DFT results

[PBEsol+SOC] Mn3SnN antiperovskite: near-Fermi-level density of states (DOS, window half-width ≈ 0.4 eV) = 1.109 states/eV per atom, largest atomic spin magnetic moment = 3.006 μ_B, maximum absolute m_orb over all atomic sites = 0.035 μ_B [observed: ordered moment = 2.5 μB (powder, for Mn, 250 K, neutron diffraction)]
[DFT (PBEsol)] Cs2K2AuCl3 (space group #123): V/N = 37.9 Å³/atom
[DFT (PBEsol)] rock-salt CaSe (space group Fm-3m) (remark: without LO-TO splitting): highest phonon wavenumber at q = 0 (without LO–TO splitting) = 183 1/cm [observed: highest zone-centre phonon = 168 cm⁻¹ (single crystal, infrared reflection)]
[r2SCAN meta-GGA] Fe6GaGe (space group #123): unit-cell edge length a = 3.654 Å, unit-cell edge length c = 7.287 Å, ρ_calc = 8.150 g/cm^3, average nearest-neighbor distance = 2.580 Å
[PET-MAD-S 1.6+D3(BJ) (machine-learned potential)] CdZn4S4Te (space group #160): VRH shear modulus G = 26.67 GPa, E_Hill = 70.56 GPa, elastic tensor component C11 = 102.2 GPa, elastic tensor component C12 = 49.62 GPa, elastic tensor component C13 = 41.99 GPa, elastic tensor component C33 = 126.5 GPa
[HSE06 hybrid DFT] RhPt3Zn4 (space group #123): formation energy = -0.70 eV per atom
[r2SCAN meta-GGA] Ba4Mg3ZnAl2 (space group #8): calculated electronic band gap = 0.00 eV
[r2SCAN meta-GGA] D019 LaAl3: V/N = 22.5 Å³/atom
[LDA+SOC] TlIrTe2 (space group #164): lowest Γ-point phonon frequency excluding acoustic modes (imaginary reported as negative) = 35.52 1/cm
[DFT (PBEsol)] Co3NiMn4 (space group #229): V/N = 11.3 Å³/atom
[DFT (PBEsol)] layered hexagonal MgMoN2, P = 12 GPa: elastic tensor component C33 = 606.3 GPa, elastic tensor component C44 = 215.6 GPa, ν_VRH = 0.212, longitudinal sound speed in the polycrystalline material = 9.566 km/s, isotropic aggregate VS = 5.786 km/s, ΘD (elastic) = 909.8 K
[r2SCAN meta-GGA] In3Ga4NAs6 (space group #8): ρ_calc = 5.602 g/cm^3, average nearest-neighbor distance = 2.358 Å, unit-cell edge length a = 17.41 Å, lattice parameter b = 4.028 Å, unit-cell edge length c = 9.902 Å, ∠(a, c) of the conventional cell = 111.9 degrees
[TPSS] CaLaTeSe (space group R3m): near-Fermi-level density of states (DOS, window half-width ≈ 0.2 eV) = 0.456 states/eV per atom, mean Fermi speed = 4.996 10⁵ m/s
[SevenNet-l3i5 (machine-learned potential)] Ti2GaN (space group #160): VRH shear modulus G = 62.34 GPa, E_Hill = 164.5 GPa, elastic tensor component C11 = 232.1 GPa, elastic tensor component C12 = 104.1 GPa, elastic tensor component C13 = 104.4 GPa, elastic tensor component C33 = 278.9 GPa
[DFT (PBEsol)] SrCaPt2Cd (space group Imm2): lowest Γ-point phonon frequency excluding acoustic modes (imaginary reported as negative) = 74.97 1/cm
[HSE06 hybrid DFT] NaCaSb (space group F-43m), on the lattice of NaCaAs: calculated minimum direct band gap = 2.461 eV
[BEEF-vdW] gamma TiAl, -1% [001] uniaxial strain (remark: without LO-TO splitting): highest phonon wavenumber at q = 0 (without LO–TO splitting) = 317 1/cm
[mBJ] ordered AlP0.5As0.5 (space group #156), +1.5% [0001] uniaxial strain: calculated electronic band gap = 2.34 eV
[PBEsol on HSE06 bands + SOC] GaAl2N3 (space group Imm2), -0.75% uniaxial strain along [001]: direction-averaged μe at 300 K = 478.4 cm² V⁻¹ s⁻¹, electron mobility along the stress direction at 300 K = 499.6 cm² V⁻¹ s⁻¹, average μe perpendicular to the stress direction at T = 300 K = 467.8 cm² V⁻¹ s⁻¹, directionally averaged hole mobility at 300 K = 38.53 cm² V⁻¹ s⁻¹, hole mobility along the stress direction at 300 K = 32.22 cm² V⁻¹ s⁻¹, mean hole mobility transverse to the applied stress at 300 K = 41.69 cm² V⁻¹ s⁻¹
[SCAN0] NaLiSO4 (space group #82): calculated minimum direct band gap = 8.870 eV
[r2SCAN meta-GGA] VSbO5 (space group #129) (remark: doubtful: it includes the strain energy of another functional's geometry): formation energy = -1.76 eV per atom
[PET-OMAD-S (machine-learned potential)] Zn2Y2Cu2As3P (space group #8), +2% equibiaxial strain in (001), other strain components zero (remark: without LO-TO splitting): highest phonon wavenumber at q = 0 (without LO–TO splitting) = 277 1/cm
[r2SCAN+D3(BJ)] AsSb3Se2Te4 (space group #160): ρ_calc = 6.202 g/cm^3, average nearest-neighbor distance = 2.934 Å, unit-cell edge length a = 4.136 Å, unit-cell edge length c = 60.10 Å, average distance from the As site to its 6 nearest neighbors = 2.860 Å
[DFT (PBEsol)] TaAsO5 (space group #85): electron effective mass = 0.61 m₀
[DFT (PBEsol)] 2H-YCuO2 (space group #194): V/N = 15.0 Å³/atom
[r2SCAN-L] WRu2Ni (space group P4/mmm): formation energy = -0.02 eV per atom
[DFT (PBEsol)] ordered TaGe0.5Si1.5 (space group #38): longitudinal sound speed in the polycrystalline material = 6.226 km/s, isotropic aggregate VS = 3.848 km/s, ΘD (elastic) = 515.0 K
[DFT (PBEsol)] Sr2AgAl (space group #38): electron-phonon resistivity at 300 K = 32.6 micro-ohm cm
[DFT (PBEsol)] HgCd2Zn3Te6 (space group #156): ΘD (elastic) = 179.6 K
[SevenNet-0 (machine-learned potential)] TaNbRu4Pt2 (space group #139): elastic tensor component C44 = 49.17 GPa, ν_VRH = 0.410, longitudinal sound speed in the polycrystalline material = 4.961 km/s, isotropic aggregate VS = 1.935 km/s, ΘD (elastic) = 263.8 K
[r2SCAN meta-GGA] CoSnF6 (space group R-3): lowest Γ-point phonon frequency excluding acoustic modes (imaginary reported as negative) = 125.8 1/cm
[HISS] BaB2GeO6 (space group R-3): calculated electronic band gap = 7.12 eV